Calculations on rhombohedral ordered Si2.5Ge1.5C in R3m, no. 160 with DFT-r2SCAN yield a unit cell dimension a of 3.579 Å, a lattice parameter c of 44.80 Å, a volumetric mass density of 3.833 g/cc and a mean nearest-neighbour distance of 2.103 Å.
With DFT-r2SCAN, we obtain for Sc4Ni6SiGe in P-3m1 (-1.6% uniaxial strain along [11-20]) a unit cell dimension a of 4.976 Å, a lattice parameter c of 7.775 Å, a volumetric mass density of 6.365 g/cc, a mean nearest-neighbour distance of 2.527 Å, a smallest first-neighbour distance of germanium of 2.455 Å and a d_max from Ge to its first coordination shell of 2.464 Å.
With DFT-r2SCAN, we obtain for SrPdCuZn in R3m a unit cell dimension a of 4.329 Å, a lattice parameter c of 15.85 Å, a volumetric mass density of 6.256 g/cc and a mean nearest-neighbour distance of 2.653 Å.
With DFT-PBEsol, we obtain for tetragonal intermetallic SrCu2Ga2 in P4/nmm, no. 129 a unit cell dimension a of 4.247 Å, a lattice parameter c of 10.14 Å, a volumetric mass density of 6.427 g/cc and a mean nearest-neighbour distance of 2.631 Å.
With HSE06+D3, we obtain for trigonal Hf2 S2 Se8 Sn3 in P3m1, no. 156 (+1.5% (0001) biaxial strain) a unit cell dimension a of 3.810 Å, a lattice parameter c of 31.21 Å, a volumetric mass density of 5.964 g/cc, a mean nearest-neighbour distance of 2.663 Å, a smallest first-neighbour distance of tin of 2.608 Å and a d_max from Sn to its first coordination shell of 2.698 Å.
Calculations on rhombohedral RuZrNbN2 (ruthenium zirconium niobium nitride) in R3m, no. 160 (uniaxial strain ε = -1% along [0001]) with DFT-r2SCAN yield a unit cell dimension a of 3.142 Å, a lattice parameter c of 21.76 Å, a volumetric mass density of 8.388 g/cc, a mean nearest-neighbour distance of 2.140 Å, a smallest first-neighbour distance of ruthenium of 2.021 Å and a d_max from Ru to its first coordination shell of 2.021 Å.
Calculations on tetragonal intermetallic PdCu4 in P42/m, no. 84 (+1.2% (001) biaxial strain) with DFT-r2SCAN yield a unit cell dimension a of 5.908 Å, a lattice parameter c of 7.063 Å, a volumetric mass density of 9.716 g/cc, a mean nearest-neighbour distance of 2.530 Å, a smallest first-neighbour distance of palladium of 2.544 Å and a d_max from Pd to its first coordination shell of 2.729 Å. When unstrained PdCu4 (P42/m) is measured, a = 5.826, c = 7.328 Å (diffraction).
Calculations on trigonal Cr1 K1 O6 Te1 in P312, no. 149 (5 GPa) with DFT-HSE06 yield a unit cell dimension a of 5.040 Å, a lattice parameter c of 5.523 Å, a volumetric mass density of 4.302 g/cc, a mean nearest-neighbour distance of 1.938 Å and a mean distance between the potassium site and the 6 closest atoms of 2.639 Å.
With DFT-r2SCAN, we obtain for antifluorite K2OsBr6 (uniaxial strain ε = +1% along [111]) a unit cell dimension a of 10.37 Å, a volumetric mass density of 4.462 g/cc, a mean nearest-neighbour distance of 2.749 Å, a smallest first-neighbour distance of osmium of 2.491 Å, a d_max from Os to its first coordination shell of 2.491 Å and an average strain perpendicular to the loading direction of -0.228 %. Experiment gives unstrained K2OsBr6 (K2PtCl6 type, Fm-3m) a = 10.3 Å.
Calculations on rhombohedral O12 Pb2 W2 Y2 Zn1 in R-3, no. 148 (+1% (0001) biaxial strain) with DFT-r2SCAN yield a unit cell dimension a of 5.655 Å, a lattice parameter c of 26.33 Å, a volumetric mass density of 8.318 g/cc, a mean nearest-neighbour distance of 2.040 Å, a smallest first-neighbour distance of lead of 2.537 Å and a d_max from Pb to its first coordination shell of 2.551 Å.
Calculations on monoclinic KBe2F5 (potassium beryllium fluoride) in C2, no. 5 (uniaxial strain ε = +0.5% along [001]) with DFT-HSE06 yield a unit cell dimension a of 8.059 Å, a unit-cell parameter b of 4.504 Å, a lattice parameter c of 6.104 Å, a volumetric mass density of 2.285 g/cc, a mean nearest-neighbour distance of 1.675 Å and a smallest first-neighbour distance of fluorine of 1.491 Å.
Calculations on cubic Na3AuTe2 (sodium gold telluride) in I4132, no. 214 with DFT-HSE06 yield a unit cell dimension a of 11.41 Å, a volumetric mass density of 4.661 g/cc, a mean nearest-neighbour distance of 2.896 Å, a smallest first-neighbour distance of sodium of 3.187 Å and a d_max from Na to its first coordination shell of 3.545 Å.